Simulation summary

compound  symmetry  system  measured  method  remark  result
rhombohedral lanthanum gallate  -  -  volume = 11.91 Å³/atom (diffraction)  MACE-MPA-0 (machine-learned potential)  -  volume 12.1 Å³ per atom
rhombohedral C3H12AlN  R3m, #160  (11-20) in-plane biaxial strain of +3.6%  -  rVV10  -  energy relative to the unstrained cell 0.195 meV/atom; mean in-plane stress, positive in tension 0.318 GPa
Nb2GeSe2  R-3m  -1.2% uniaxial strain along [1-100]  -  rev-vdW-DF2  -  volume 20.5 Å³ per atom
tetragonal Cu3Ge (copper germanide)  I4/mmm, #139  -  -  DFT-PBEsol  -  calculated band gap 0.00 eV
monoclinic Sn2GeZnSe4  Pm, #6  -  -  r2SCAN0  -  calculated smallest direct gap 1.314 eV
tetragonal LaMn2Al5  I4/mmm, #139  -  -  DFT-PBEsol  -  formation energy -0.21 eV per atom
tetragonal Pd4Ag2AlZn  P4/mmm, #123  -  -  optB86b-vdW  -  formation energy -0.48 eV per atom
tetragonal Ge3SnSe2Te2  P4mm, #99  -  -  DFT-HSE06  -  volume 26.2 Å³ per atom
tetragonal YIn2AlN4  I4/mmm, #139  -  -  MACE-MPA-0 (machine-learned potential)  -  elastic constant C44 113.7 GPa; Poisson's ratio (Hill average) 0.272; longitudinal speed of sound in a polycrystal 6.704 km/s; transverse speed of sound in a polycrystal 3.753 km/s; elastic Debye temperature 536.0 K
Ca2NiCd3Ga4  P-4m2  -  -  DFT-PBEsol  doubtful  density of states within about 0.2 eV of the Fermi level 0.448 states/eV per atom
FeBi2F8  C2/m  +1.5% biaxial strain in the (001) plane  -  r2SCAN0  -  calculated band gap 4.26 eV
melilite-type Ba2CuGe2O7  -  -  a = 8.466, c = 5.445 Å (tetragonal, non-centrosymmetric, X-ray diffraction)  DFT-r2SCAN  -  lattice constant a 8.522 Å; lattice constant c 5.415 Å; density 5.029 g/cm³; mean distance to the nearest neighbour 1.920 Å
In8Sn3  C2/m  -  -  PET-OMAD-S (machine-learned potential)  -  formation energy 0.00 eV per atom
cubic Ni3AuC  Pm-3m, #221  in the unit cell of Ni3AuO  -  SOGGA  -  density of states within about 0.2 eV of the Fermi level 0.954 states/eV per atom; spin polarisation near the Fermi level 2.36 %; shear modulus (Hill average) 65.17 GPa; Young's modulus (Hill average) 178.1 GPa; elastic constant C11 358.9 GPa; elastic constant C12 154.2 GPa
InGa4AlN6  P3  -  -  HSE12s  -  calculated smallest direct gap 3.198 eV; median energy of the optical transitions 9.109 eV
Ba2PdF6  I4/mmm  -  -  mBEEF  doubtful: a missing or small moment may come from starting with too little spin, or none  density of states within about 0.2 eV of the Fermi level 0.158 states/eV per atom